DFT results

compound & symmetry & expt. & theory & cell volume per atom [Å³ per atom] \\
\hline
Ca(SCN)$_{2}$ (calcium thiocyanate) & P4$_{2}$/nmc & Ca(SCN)2 (C2/c): volume 17.37 Å³/atom (diffraction) & r2SCAN+rVV10 & 18.1 \\
Ta$_{2}$Ni$_{3}$Pt$_{3}$ & P2$_{1}$/m & - & r2SCAN & 13.9 \\
KNa$_{2}$HSe$_{2}$ & P6$_{3}$mc & - & r2SCAN & 26.1 \\
NaGaS$_{2}$ & I4/mcm & - & r2SCAN & 21.9 \\